compound  space group  case  functional  result  measured
hexagonal La2O3  P-3m1  (0001) biaxial strain, ε = +1.2%  DFT (PBEsol)  unit cell dimension a 3.951 angstrom; c-axis lattice parameter 5.941 angstrom; theoretical density 6.734 g/cc; avg. NN distance r_NN 2.436 angstrom; shortest O–X distance (X in the first shell) 2.368 angstrom; longest center-to-vertex distance in the O coordination polyhedron 2.705 angstrom  unstrained La2O3 (P-3m1): density 6.51 g/cm³ (approximate); unstrained La2O3 (hexagonal La2O3 type, P-3m1): a = 3.93, c = 6.12 Å (X-ray diffraction)
AlB2-type ZrB2  -  (11-20) biaxial strain, ε = -1.6%  DFT (PBEsol)  unit cell dimension a 3.122 angstrom; c-axis lattice parameter 3.450 angstrom; theoretical density 6.368 g/cc; avg. NN distance r_NN 2.023 angstrom; shortest B–X distance (X in the first shell) 1.790 angstrom; longest center-to-vertex distance in the B coordination polyhedron 1.823 angstrom  unstrained ZrB2 (P6/mmm): a = 3.167, c = 3.529 Å; unstrained ZrB2 (hexagonal, hP3, P6/mmm): density 6.1 g/cm³
c-BP  -  (111) biaxial strain, ε = -1.5%  DFT (PBEsol)  unit cell dimension a 4.483 angstrom; theoretical density 3.082 g/cc; avg. NN distance r_NN 1.936 angstrom; shortest P–X distance (X in the first shell) 1.936 angstrom; longest center-to-vertex distance in the P coordination polyhedron 1.956 angstrom; ε_zz (z normal to the (111) plane) 0.335 %  unstrained BP (F-43m): density 2.9 g/cm³; unstrained BP (sphalerite, F-43m): a = 4.538 Å (298 K, low-temperature form)
CdCl2-type CdBr2  R-3m  at 2 GPa  PBE+D3(BJ)  unit cell dimension a 3.932 angstrom; c-axis lattice parameter 18.07 angstrom; theoretical density 5.607 g/cc; avg. NN distance r_NN 2.769 angstrom; shortest Br–X distance (X in the first shell) 2.769 angstrom; longest center-to-vertex distance in the Br coordination polyhedron 2.769 angstrom  CdBr2 (C19, R-3m) at ambient pressure: a = 3.96, c = 18.8 Å; CdBr2 (R-3m) at ambient pressure: density 5.19 g/cm³ (298 K)
wurtzite MgSe  -  at 4.5 GPa  DFT (PBEsol)  unit cell dimension a 4.121 angstrom; c-axis lattice parameter 6.566 angstrom; theoretical density 3.553 g/cc; avg. NN distance r_NN 2.501 angstrom; shortest Se–X distance (X in the first shell) 2.501 angstrom; longest center-to-vertex distance in the Se coordination polyhedron 2.511 angstrom  MgSe (hexagonal, P63mc) at ambient pressure: a = 4.145, c = 6.723 Å; MgSe (phase not stated) at ambient pressure: density 4.21 g/cm³
tetragonal AlBN2  P-4m2  -  DFT (PBEsol)  unit cell dimension a 2.796 angstrom; c-axis lattice parameter 4.128 angstrom; theoretical density 3.386 g/cc; avg. NN distance r_NN 1.693 angstrom; shortest Al–X distance (X in the first shell) 1.843 angstrom; longest center-to-vertex distance in the Al coordination polyhedron 1.843 angstrom  -
tetragonal TiPbO3  -  (001) biaxial strain, ε = +2.4%  DFT (PBEsol)  unit cell dimension a 3.954 angstrom; avg. NN distance r_NN 2.015 angstrom; shortest Pb–X distance (X in the first shell) 2.524 angstrom  unstrained TiPbO3 (tetragonal perovskite, P4mm): a = 3.899, c = 4.153 Å
tetragonal La2O2Te  I4/mmm  (001) biaxial strain, ε = +1.5%  DFT (PBEsol)  unit cell dimension a 4.143 angstrom; c-axis lattice parameter 12.79 angstrom; theoretical density 6.614 g/cc; avg. NN distance r_NN 2.613 angstrom; shortest La–X distance (X in the first shell) 2.374 angstrom; longest center-to-vertex distance in the La coordination polyhedron 2.374 angstrom  unstrained La2O2Te (I4/mmm): a = 4.119, c = 13.085 Å (powder X-ray diffraction)
beta-brass (ZnCu)  Pm-3m  at 12 GPa  DFT (PBEsol)  unit cell dimension a 2.839 angstrom; theoretical density 9.354 g/cc; avg. NN distance r_NN 2.459 angstrom; shortest Zn–X distance (X in the first shell) 2.459 angstrom; longest center-to-vertex distance in the Zn coordination polyhedron 2.459 angstrom; ΔV/V_0 -7.066 %  ZnCu (zhanghengite, Pm-3m) at ambient pressure: density 8.32 g/cm³ (calculated from X-ray cell); ZnCu (β' (β-brass), CsCl type, Pm-3m) at ambient pressure: a = 2.95 Å (298 K)
tetragonal ordered Cd0.5Zn0.5Se  P-4m2  under uniaxial strain of -1% in the [001] direction  DFT (PBEsol)  unit cell dimension a 4.140 angstrom; c-axis lattice parameter 5.856 angstrom; theoretical density 5.554 g/cc; avg. NN distance r_NN 2.498 angstrom; shortest Zn–X distance (X in the first shell) 2.458 angstrom; longest center-to-vertex distance in the Zn coordination polyhedron 2.458 angstrom  -
m-NbLaO4  -  -  DFT (PBEsol)  unit cell dimension a 7.237 angstrom; cell parameter along the b axis 11.41 angstrom; c-axis lattice parameter 5.151 angstrom; theoretical density 6.043 g/cc; avg. NN distance r_NN 1.974 angstrom; lattice angle β of the conventional cell 130.1 degrees  a = 7.358, b = 11.538, c = 5.213 Å (single crystal, single-crystal X-ray diffraction, on the paper's own axes), density 5.906 g/cm³ (monoclinic, powder, X-ray density, XRD unit cell)
ε-TiH2  -  -  DFT (PBEsol)  unit cell dimension a 3.176 angstrom; c-axis lattice parameter 4.139 angstrom; theoretical density 3.967 g/cc; avg. NN distance r_NN 1.895 angstrom; shortest Ti–X distance (X in the first shell) 1.895 angstrom; longest center-to-vertex distance in the Ti coordination polyhedron 1.895 angstrom  a = 4.44 Å (ε, face-centred tetragonal, face-centred tetragonal cell, cathodically formed hydride layer), density 3.9 g/cm³ (tetragonal)
AlSb  -  at 4 GPa  DFT (PBEsol)  unit cell dimension a 6.024 angstrom; theoretical density 4.519 g/cc; avg. NN distance r_NN 2.609 angstrom; shortest Al–X distance (X in the first shell) 2.609 angstrom; longest center-to-vertex distance in the Al coordination polyhedron 2.609 angstrom; ΔV/V_0 -6.256 %  AlSb (F-43m) at ambient pressure: density 4218 kg/m³ (298 K); AlSb (zincblende, F-43m) at ambient pressure: a = 6.13 Å (293 K)
zinc-blende GaSb  F-43m  -  DFT (PBEsol)  unit cell dimension a 6.112 angstrom; theoretical density 5.571 g/cc; avg. NN distance r_NN 2.646 angstrom  a = 6.1 Å (zincblende, 298 K), density 5.614 g/cm³ (zincblende)
hexagonal SiC  P-6m2  (0001) biaxial strain, ε = -0.5%  rev-vdW-DF2  unit cell dimension a 3.086 angstrom; c-axis lattice parameter 6.628 angstrom; theoretical density 2.435 g/cc; avg. NN distance r_NN 1.782 angstrom; shortest Si–X distance (X in the first shell) 1.782 angstrom; longest center-to-vertex distance in the Si coordination polyhedron 1.782 angstrom  unstrained SiC (4H, P63mc): density 3.2 g/cm³
antifluorite Li2Se  -  at 6 GPa  DFT (PBEsol)  unit cell dimension a 5.723 angstrom; theoretical density 3.290 g/cc; avg. NN distance r_NN 2.478 angstrom; shortest Li–X distance (X in the first shell) 2.478 angstrom; longest center-to-vertex distance in the Li coordination polyhedron 2.478 angstrom; ΔV/V_0 -12.24 %  Li2Se (Fm-3m) at ambient pressure: density 2.91 g/cm³; Li2Se (cF12, Fm-3m) at ambient pressure: a = 6.01 Å
ZnTe  F-43m  -  DFT (PBEsol)  unit cell dimension a 6.065 angstrom; theoretical density 5.747 g/cc; avg. NN distance r_NN 2.626 angstrom; shortest Te–X distance (X in the first shell) 2.626 angstrom; longest center-to-vertex distance in the Te coordination polyhedron 2.626 angstrom  a = 6.101 Å (powder, X-ray diffraction), density 5.668 g/cm³ (sphalerite)
cubic Li3Sb  Fm-3m  under uniaxial strain of -0.75% in the [111] direction  DFT (r2SCAN)  unit cell dimension a 6.515 angstrom; theoretical density 3.424 g/cc; avg. NN distance r_NN 2.806 angstrom; shortest Sb–X distance (X in the first shell) 2.804 angstrom; longest center-to-vertex distance in the Sb coordination polyhedron 2.827 angstrom; mean lateral strain ε_lat 0.010 %  unstrained Li3Sb (β, Fm-3m): density 3.29 g/cm³; unstrained Li3Sb (β, cubic, Fm-3m): a = 6.56 Å
AlN  -  (0001) biaxial strain, ε = +1%  DFT (PBEsol)  unit cell dimension a 3.146 angstrom; c-axis lattice parameter 4.958 angstrom; theoretical density 3.203 g/cc; avg. NN distance r_NN 1.904 angstrom; shortest N–X distance (X in the first shell) 1.904 angstrom; longest center-to-vertex distance in the N coordination polyhedron 1.908 angstrom  unstrained AlN (P63mc): a = 3.11, c = 4.98 Å (bulk), density 3.255 g/cm³ (ceramic, 98-99.8% purity)
cubic BAs  F-43m  +4.5% uniaxial strain along [111]  DFT (PBEsol)  unit cell dimension a 4.829 angstrom; theoretical density 5.065 g/cc; avg. NN distance r_NN 2.075 angstrom; shortest B–X distance (X in the first shell) 2.075 angstrom; longest center-to-vertex distance in the B coordination polyhedron 2.139 angstrom; mean lateral strain ε_lat -0.385 %  unstrained BAs (F-43m): a = 4.777 Å, density 5.22 g/cm³
rutile SnO2  -  under uniaxial strain of +1% in the [001] direction  DFT (PBEsol)  unit cell dimension a 4.756 angstrom; c-axis lattice parameter 3.249 angstrom; theoretical density 6.812 g/cc; avg. NN distance r_NN 2.062 angstrom; shortest O–X distance (X in the first shell) 2.062 angstrom; longest center-to-vertex distance in the O coordination polyhedron 2.081 angstrom  unstrained SnO2 (cassiterite, P42/mnm): density 7 g/cm³ (synthetic); unstrained SnO2 (tetragonal, P42/mnm): a = 4.737, c = 3.185 Å
LiScS2  R-3m  +0.75% uniaxial strain along [1-100]  DFT (PBEsol)  unit cell dimension a 3.666 angstrom; c-axis lattice parameter 17.95 angstrom; theoretical density 2.780 g/cc; avg. NN distance r_NN 2.571 angstrom; shortest S–X distance (X in the first shell) 2.558 angstrom; longest center-to-vertex distance in the S coordination polyhedron 2.625 angstrom  unstrained LiScS2 (α-NaFeO2 type, R-3m): a = 3.687, c = 18.318 Å
trigonal WNb2CN2  P3m1  -  DFT (PBEsol)  unit cell dimension a 2.923 angstrom; c-axis lattice parameter 8.567 angstrom; theoretical density 10.73 g/cc; avg. NN distance r_NN 2.187 angstrom  -
zinc-blende CdSe  F-43m  -  DFT (PBEsol)  unit cell dimension a 6.090 angstrom; theoretical density 5.628 g/cc; avg. NN distance r_NN 2.637 angstrom; shortest Cd–X distance (X in the first shell) 2.637 angstrom; longest center-to-vertex distance in the Cd coordination polyhedron 2.637 angstrom  a = 6.04 Å (zincblende), density 5.66 g/cm³ (zinc blende)